Neutral V_Y in YC6 in P63/mmc, No. 194 (42-atom host supercell) was studied in PBEsol, where its avg. 1NN radial relaxation around the defect (+ outward, − inward) equals -0.061 angstrom and its maximum host-atom displacement equals 0.130 angstrom.

F substituting for O (next to 3 Mg and 1 Zn) in MgZn2O3 in P3m1 (1 in 12) was studied in r2SCAN, where its substitution energy E_sub equals 0.6 eV.

HfZr2CN2 in P3m1, No. 156 was studied in PBE, where its density of states within about 0.4 eV of the Fermi energy equals 0.299 states/eV per atom.

Within r2SCAN+D3(BJ), the (110) Li2AuGa surface in F-43m, No. 216 (t_film = 6.5 Å) is found to have a density of states within about 0.2 eV of the Fermi energy of 0.354 states/eV per atom.

Sr3ZrHf2O9 in Cmmm, No. 65 was studied in PW91 (remark: doubtful), where its m_h* (harmonic average over directions) equals 1.266 m_e.

Within PBE, the (0001) surface of PrH3O3 in P63/m (3.7 Å film) is found to have a work function Φ of 2.4 eV.

In experiments on undoped ZrNiSn (half-Heusler, F-43m), the band gap is 0.5 eV (single crystal, angle-resolved photoemission spectroscopy). Al_Sn in ZrNiSn in I-4m2, No. 119 (doped at 1 in 8, biaxially strained by -1% in the (001) plane) was studied in optB86b-vdW, where its calculated largest E_g near the Fermi energy equals 0.483 eV and its calculated gap between the highest occupied and lowest unoccupied levels equals 0.000 eV.

Neutral P_Cr in CrPS4 in C2/m, No. 12 (36-atom host supercell) was studied in r2SCAN+rVV10, where its avg. 1NN radial relaxation around the defect (+ outward, − inward) equals 0.051 angstrom and its maximum host-atom displacement equals 0.116 angstrom.

The (11-20) surface of Mg2STe in P3m1 (10.7 Å film) was studied in HSE06, where its calculated energy gap equals 3.3 eV.

Within PBEsol, the (11-20) β-KBiS2 surface (t_film = 10.2 Å) is found to have an ionization potential (IP) of 4.4 eV.

Within rev-vdW-DF2, the (11-20) CdZnO2 surface in P3m1, No. 156 (t_film = 10.1 Å) is found to have an ionization potential (IP) of 5.9 eV.

A neutral C vacancy (5-fold site) in KLaC4 in C2 (24-atom cell) was studied in PBEsol (remark: doubtful), where its max. atomic spin moment m_s equals 0.710 Bohr magnetons.

A (110) film of BN (roughly 8 angstroms thick) was studied in HSE06, where its EA equals 3.6 eV.

Mo2S3Se in Pm, No. 6 was studied in r2SCAN+D3(BJ), where its V/N equals 19 Å^3/atom.

the (10-11) Fe2Ni surface in P-3m1, No. 164 (t_film = 9.9 Å) was studied in EAM (force field), where its surface energy equals 1.6 J/m².

The (11-20) surface of NiAs-type CrTe in P63/mmc (8.1 Å film) was studied in HSE06 (remark: doubtful: this k-mesh is coarse for a metal), where its work function Φ equals 4.4 eV.

Within RPBE, the (100) Ti2Mo3 surface in C2/m, No. 12 (t_film = 19.0 Å) is found to have a density of states within about 0.2 eV of the Fermi energy of 1.055 states/eV per atom.

Neutral V_S (site 4 of 7) in Nb2W2S7Se in P3m1, No. 156 (36-atom host supercell) was studied in PBE+D3(BJ) (remark: doubtful: the average over energy may be far from the value at the Fermi level itself, and can even change the other way), where its density of states within about 0.4 eV of the Fermi energy equals 0.392 states/eV per atom.

Within PBEsol, Pt_Ag in 3C-Ag (site fraction 1/27) (remark: doubtful) is found to have a density of states within about 0.4 eV of the Fermi energy of 0.258 states/eV per atom.

Within PBEsol, Cd3F2Br3Cl in Fmm2 is found to have a maximum zone-centre vibrational frequency of the computational cell of 477.4 cm-1.

Within PBE, the (11-20) YCd2 surface in P6/mmm, No. 191 (t_film = 5.0 Å) is found to have a surface energy of 0.9 J/m².

CsScCl3 in Pm-3m, No. 221 was studied in PBEsol, where its density of states within about 0.4 eV of the Fermi energy equals 0.494 states/eV per atom, its G_H equals 21.63 GPa, its VRH Young's modulus equals 54.87 GPa, its elastic constant C11 equals 82.14 GPa, its elastic constant C12 equals 18.24 GPa and its elastic constant C44 equals 16.58 GPa.

Se_As in a sheet of In2AsBi (11.1% Se substitution) was studied in PBEsol, where its density of states within about 0.4 eV of the Fermi energy equals 0.250 states/eV per atom.

Within PBEsol, H_O in K2NiO2 in I4/mmm, No. 139 (doped at 1 in 10, biaxially strained by -1% in the (001) plane) is found to have a total spin magnetic moment of the cell of 9 Bohr magnetons and a max. atomic spin moment m_s of 1.189 Bohr magnetons.

Within PBE+D3(BJ), the (11-20) SnSiC2 surface in P3m1, No. 156 (t_film = 8.4 Å) is found to have an ionization potential (IP) of 4.7 eV.

the (100) Ga3PAs2 surface in I-4m2, No. 119 (t_film = 4.0 Å) was studied in HSE06@PBE, where its calculated energy gap equals 2.3 eV.

Bi4Sb4SeSTe10 in P1, No. 1 was studied in GLLB-SC, where its conduction-band effective mass equals 0.31 m_e.

A sheet of NbMoReS6 was studied in r2SCAN, where its calculated largest E_g near the Fermi energy equals 1.170 eV and its calculated gap between the highest occupied and lowest unoccupied levels equals 1.170 eV.

The (110) surface of BeNi in Pm-3m (9.1 Å film) was studied in r2SCAN, where its average nearest-neighbor distance equals 2.219 angstrom, its vertical distance between the film's topmost and bottommost nuclei equals 7.426 angstrom and its shortest interatomic distance equals 2.183 angstrom.

The (110) surface of CdZnTe2 in I-42d (4.5 Å film) was studied in PET-OMAD-S (machine-learned potential), where its surface energy equals 0.2 J/m².

Within PBE+D3(BJ), the (11-20) CuPt-ordered Ga2PAs surface (t_film = 3.9 Å) is found to have an EA of 3.7 eV.

Within GFN1-xTB (tight binding), neutral V_S (site 1 of 3) in WMoS3Se in P3m1, No. 156 (24-atom host supercell) (remark: doubtful: it relaxed to a cell whose proportions differ from the given one's by over 8%) is found to have a calculated gap between the highest occupied and lowest unoccupied levels of 0.000 eV.